Task: estimate the r²SCAN result for Hf7TiO16 (P-4m2) (remark: without LO-TO splitting).
Answer: highest optical phonon frequency at Γ 757 cm⁻¹

Q: What does HSEsol give for Tl2Hg4AlCl9 (P1) (remark: without LO-TO splitting)?
A: The highest optical phonon frequency at Γ is 521 cm⁻¹.

Q: What does r²SCAN give for Cs$_3$PO$_4$ (#62) (remark: without LO-TO splitting)?
A: The highest optical phonon frequency at Γ is 1013 cm⁻¹.

Q: What does r2SCAN+U give for γ′-V$_2$O$_5$ (remark: without LO-TO splitting)?
A: The highest optical phonon frequency at Γ is 1084 cm⁻¹.
Experiment gives V2O5 (Pmmn) a highest zone-centre phonon of 992 cm⁻¹ (Raman spectroscopy).

Task: estimate the r²SCAN result for K3Bi3Ti4V2O18 (P2) (remark: without LO-TO splitting).
Answer: highest optical phonon frequency at Γ 881 cm⁻¹

Q: What does r2SCANh give for LiAlAs2 (Pca21) (remark: without LO-TO splitting)?
A: The highest optical phonon frequency at Γ is 408 cm⁻¹.

Task: estimate the r²SCAN result for LaAl$_2$N$_3$ (#36) (remark: without LO-TO splitting).
Answer: highest optical phonon frequency at Γ 761 cm⁻¹

Task: estimate the HSE06+D3 result for Bi$_2$Te$_2$Se (#166) (remark: without LO-TO splitting).
Answer: highest optical phonon frequency at Γ 163 cm⁻¹
When it is measured, the highest zone-centre phonon is 154.6 cm⁻¹ (ordered tetradymite, quintuple layers Te-Bi-Se-Bi-Te, single crystal, 10 K, Raman scattering).

Q: What does r2SCAN+U give for CuV$_2$O$_6$ (#2) (remark: without LO-TO splitting)?
A: The highest optical phonon frequency at Γ is 972 cm⁻¹.

Q: What does r2SCAN0 give for CsAlO$_2$ (#227) (remark: without LO-TO splitting)?
A: The highest optical phonon frequency at Γ is 926 cm⁻¹.

Task: estimate the r²SCAN result for tetragonal PbTiO3 (P4mm) (remark: without LO-TO splitting).
Answer: highest optical phonon frequency at Γ 741 cm⁻¹
When it is measured, the highest zone-centre phonon is 794 cm⁻¹ (tetragonal, single crystal, A1(LO3) mode, Raman).

Q: What does r2SCANh give for ZnWO3F2 (C2/m) (remark: without LO-TO splitting)?
A: The highest optical phonon frequency at Γ is 1043 cm⁻¹.

Task: estimate the r²SCAN result for Li2Si2O5 (P21/c) (remark: without LO-TO splitting).
Answer: highest optical phonon frequency at Γ 1159 cm⁻¹

Q: What does r2SCAN0 give for Cs$_2$GeO$_3$ (#63) (remark: without LO-TO splitting)?
A: The highest optical phonon frequency at Γ is 886 cm⁻¹.

Task: estimate the HSE result for In2Ti2O7 (Fd-3m) (remark: without LO-TO splitting).
Answer: highest optical phonon frequency at Γ 827 cm⁻¹

Task: estimate the HSE result for KCu2ScB2S6 (P-3) (remark: without LO-TO splitting).
Answer: highest optical phonon frequency at Γ 849 cm⁻¹

Q: What does r²SCAN give for Li2AlNb2VO10 (I4/m) (remark: without LO-TO splitting)?
A: The highest optical phonon frequency at Γ is 1060 cm⁻¹.

Q: What does r2SCANh give for RbHf6(CN2)2F21 (C2/m) (remark: without LO-TO splitting)?
A: The highest optical phonon frequency at Γ is 2245 cm⁻¹.

Q: What does r2SCANh give for La2Ti2O7 (P21) (remark: without LO-TO splitting)?
A: The highest optical phonon frequency at Γ is 812 cm⁻¹.

Task: estimate the r2SCAN0 result for Rb$_2$HfO$_3$ (#36) (remark: without LO-TO splitting).
Answer: highest optical phonon frequency at Γ 820 cm⁻¹

Q: What does r²SCAN give for AlSnPO$_6$ (#149) (remark: without LO-TO splitting)?
A: The highest optical phonon frequency at Γ is 811 cm⁻¹.

Task: estimate the r2SCAN+U result for Na$_3$SrFe$_2$(PO$_4$)$_3$ (#15) (remark: without LO-TO splitting).
Answer: highest optical phonon frequency at Γ 1141 cm⁻¹

Task: estimate the r2SCANh result for orthorhombic CdTiO$_3$ (#62) (remark: without LO-TO splitting).
Answer: highest optical phonon frequency at Γ 801 cm⁻¹
In the lab, CdTiO3 (R-3) shows a highest zone-centre phonon of 694 cm⁻¹ (powder, Raman spectroscopy).

Task: estimate the HSEsol result for LiZnAlAs$_2$ (#115) (remark: without LO-TO splitting).
Answer: highest optical phonon frequency at Γ 405 cm⁻¹